Computed values

[DFT-HSE06] strontium gold phosphide SrAuP (P-6m2) (remark: doubtful: it includes the strain energy of another functional's geometry): ΔHf = -0.97 eV atom⁻¹
[DFT (LDA)] ordered In₀.₅Ga₀.₅NbO₄ (P2) (remark: doubtful: it includes the strain energy of another functional's geometry): ΔHf = -2.62 eV atom⁻¹
[r2SCAN+D3(BJ)] MgPbP2 (I-42d): ΔHf = -0.20 eV atom⁻¹
[WC] intermetallic AgCu₉ (Pmmm) (remark: doubtful: it includes the strain energy of another functional's geometry): ΔHf = 0.04 eV atom⁻¹
[DFT-PBEsol] HfZrN2 (C2/m): ΔHf = -1.94 eV atom⁻¹
[LAK] ZrS3 (P21/m) (remark: doubtful: it includes the strain energy of another functional's geometry): ΔHf = -1.44 eV atom⁻¹ [experimental value: formation enthalpy -619.8 kJ/mol (powder, assessed value from Chemical Thermodynamics of Zirconium)]
[PET-OMat-S (machine-learned potential)] intermetallic CoPd₄Ni₃ (P3m1): ΔHf = 0.08 eV atom⁻¹
[DFT-r2SCAN] Bi2VSbO8 (I-4): ΔHf = -1.74 eV atom⁻¹
[r2SCAN+rVV10] LaY3Lu2N6 (C2): ΔHf = -1.96 eV atom⁻¹
[DFT-HSE06] Mn2FeAl3 (P4/mmm) (remark: doubtful: it includes the strain energy of another functional's geometry): ΔHf = 0.07 eV atom⁻¹
[PET-OMAD-S (machine-learned potential)] palladium indium germanide Pd₇InGe₂ (I4/mmm): ΔHf = -0.52 eV atom⁻¹
[DFT-r2SCAN] strontium calcium antimonide SrCaSb (I4/mmm): ΔHf = -1.12 eV atom⁻¹
[r2SCAN+D3(BJ)] In₂GaTeSe₂ (Cm): ΔHf = -0.57 eV atom⁻¹
[DFT-HSE06] ordered Sr₀.₅Ca₁.₅Si (Pmc2₁): ΔHf = -0.47 eV atom⁻¹
[DFT-PBEsol] indium selenide In₃Se₂ (Fdd2): ΔHf = -0.32 eV atom⁻¹
[DFT-r2SCAN] barium lead magnesium fluoride BaPb₃Mg₂F₁₂ (Amm2): ΔHf = -3.30 eV atom⁻¹
[MACE-MPA-0+D3(BJ) (machine-learned potential)] Lu₃Sb₃TeO₁₂ (P1): ΔHf = -2.44 eV atom⁻¹
[PBEsol+D3] La₂OS₂ (Cmc2₁) (remark: doubtful: it includes the strain energy of another functional's geometry): ΔHf = -2.83 eV atom⁻¹
[DFT-r2SCAN] intermetallic Hf₄Ir₃Cu (I4/mmm): ΔHf = -0.81 eV atom⁻¹
[DFT (LDA)] TiNb (Pm-3m) (remark: doubtful: it includes the strain energy of another functional's geometry): ΔHf = 0.08 eV atom⁻¹
[DFT-PBEsol] barium bismuth iodide Ba₄BiI₅ (Immm): ΔHf = -1.77 eV atom⁻¹
[DFT-HSE06] Ga4Al2PSb5 (R3): ΔHf = -0.26 eV atom⁻¹
[rSCAN] sodium indium phosphide Na₃InP₂ (P2₁/c) (remark: doubtful: it includes the strain energy of another functional's geometry): ΔHf = -0.52 eV atom⁻¹
[PET-OMat-S (machine-learned potential)] Zr2CoNiGe2 (Pmc21): ΔHf = -0.74 eV atom⁻¹